MnFe2Pt (No. 139) by HSE06 (remark: not the ground state; doubtful: it includes the strain energy of another functional's geometry) -> ΔE_f -0.2 eV per atom
Pt2Pd3Cu (No. 123) by HSE06 -> average DOS within approximately ±0.2 eV of the Fermi level 0.889 states/eV per atom
Mg3BeTe4 (No. 215) by r2SCAN+rVV10 (remark: doubtful) -> electron band mass 0.33 m_e
HfZr2Ti2N5 (No. 71), neutral antisite Ti on the Zr sublattice, 50-atom simulation cell by PBEsol -> average DOS within approximately ±0.4 eV of the Fermi level 0.401 states/eV per atom
Ba3Hf2BiO9 (No. 147), Eu-for-Ba substitution (site 2 of 2), substituted fraction x = 1/9 by r²SCAN (remark: doubtful: the cells may be in different spin or electronic states, so their differences needn't come from the stated change) -> energy of substitution -0.1 eV
BiInS3 (No. 62) by HISS -> calculated minimum direct energy gap 2.846 eV [experimental value: BiInS3 (Pnma): band gap = 1.3 eV (film, 500 nm, optical absorption)]
V3N2 (R-3c) by HSE06 (remark: doubtful: it includes the strain energy of another functional's geometry) -> ΔE_f -1.1 eV per atom
MoN (No. 194), Zn-for-Mo substitution (site 1 of 2), Zn doping level: 6.25% by PBEsol -> average DOS within approximately ±0.4 eV of the Fermi level 0.368 states/eV per atom
LuRh2 Laves phase, Pt-for-Rh substitution, substituted fraction x = 1/16 by HSE06 -> average DOS within approximately ±0.4 eV of the Fermi level 0.542 states/eV per atom
LaSnO (No. 129), C-for-O substitution, substituted fraction x = 1/8 by PBEsol -> energy of substitution 8.1 eV
Pt2Pd (110) (No. 139), thickness t = 9.8 Å by r²SCAN -> ⟨d_NN⟩ 2.735 angstrom, height difference between the highest and lowest nuclei in the film 7.938 angstrom, shortest interatomic distance 2.718 angstrom
Ag6SnSb (No. 123), Pb-for-Sn substitution, substituted fraction x = 1/4 by LDA (remark: doubtful) -> average DOS within approximately ±0.4 eV of the Fermi level 0.276 states/eV per atom
Hf3Ti3Mo2N8 (No. 10) by PET-OMat-S (machine-learned potential) -> shear modulus (VRH average) 114.2 GPa, E_VRH 300.1 GPa, highest Γ-point phonon frequency of the simulation cell 602.8 cm⁻¹, Poisson's ratio from the Hill-averaged bulk and shear moduli 0.313, longitudinal sound velocity v_l (polycrystalline) 6.598 km s⁻¹, transverse acoustic velocity v_T in polycrystalline form 3.440 km s⁻¹
La2AgF8 (010) (No. 12), thickness t = 16.9 Å by r²SCAN -> ⟨d_NN⟩ 2.221 angstrom, height difference between the highest and lowest nuclei in the film 16.86 angstrom, shortest interatomic distance 2.057 angstrom
rutile VO2 (P42/mnm), (110) surface, 6.4 Å film by HSE06 -> VBM depth below vacuum 7.1 eV
Au5Ag4Al (No. 123) by r²SCAN -> cell length a 2.947 angstrom, c 19.71 angstrom, mass per unit volume 14.01 g/cm^3, ⟨d_NN⟩ 2.836 angstrom, shortest interatomic distance 2.681 angstrom
WSi, (101)-oriented film, thickness ~11 Å, C replacing the outermost Si atoms by PBEsol -> calculated band gap 0.0 eV
GaSeF (No. 58), 2D sheet, thickness of 2 layers by rev-vdW-DF2 -> VBM depth below vacuum 7.8 eV
TiMoSi (No. 62), neutral antisite Mo on the Si sublattice, 24-atom simulation cell by r²SCAN -> average displacement of first-nearest-neighbor atoms away from the defect site 0.053 angstrom, maximum host-atom displacement Δr_max 0.129 angstrom
Pt5Cu (010) (No. 65), thickness t = 11.6 Å by BEEF-vdW -> average DOS within approximately ±0.2 eV of the Fermi level 1.198 states/eV per atom
MgLaY, (100)-oriented film, thickness ~8 Å, In replacing the outermost Mg atoms by PBEsol -> vacuum work function 3.4 eV
Cu4HfZrSe6 (No. 6) by rev-vdW-DF2 -> Cu2HfSe3–Cu2ZrSe3 mixing energy (P21/m endmembers as reference) 0.075 meV atom⁻¹
SrTe (10-10) (No. 194), thickness t = 8.0 Å by LDA -> VBM depth below vacuum 5.3 eV
Ge2Si (No. 5), neutral vacant Ge site (site 2 of 4), 24-site supercell, μ_Si at the Si-rich limit by PET-OMat-S (machine-learned potential) -> defect formation energy 2.2 eV
Co5Ag3 (No. 65) by vdW-DF-C09 -> magnetic moment 1.0 Bohr magnetons per atom
CdZn4S5 (No. 8), neutral H in an interstitial position, 30-atom simulation cell by r²SCAN -> maximum host-atom displacement Δr_max 0.420 angstrom
HfTa3C2As2 (No. 156), Pb-for-As substitution (next to 3 Hf and 3 Ta), substituted fraction x = 1/8 by PBEsol -> energy of substitution 2.7 eV
CaMgGe (100) (No. 62), thickness t = 7.4 Å by MS-PBEl -> VBM depth below vacuum 1.9 eV
Cr3Si4 (No. 139) by r²SCAN -> average DOS within approximately ±0.4 eV of the Fermi level 0.359 states/eV per atom
Y3Pt2AgIn3 (No. 189) by WC (remark: doubtful: it includes the strain energy of another functional's geometry) -> ΔE_f -0.9 eV per atom
Ag2CoAlF7 weberite, neutral vacant Ag site (4-fold site), 44-atom simulation cell by r²SCAN -> average displacement of first-nearest-neighbor atoms away from the defect site 0.111 angstrom, maximum host-atom displacement Δr_max 0.119 angstrom
VPt3S2Se6 (No. 6), 2D sheet, thickness of 2 layers by rVV10 -> average DOS within approximately ±0.2 eV of the Fermi level 0.265 states/eV per atom, spin polarisation in the vicinity of the Fermi level 63.66 %, largest single-site spin moment (m_max) 1.099 Bohr magnetons